DFT results

- cubic CaF2: PET-MAD-S 1.6+D3(BJ) (machine-learned potential) volume 13.4 Å³ per atom [measured: volume 13.50 Å³/atom (100 K, diffraction)]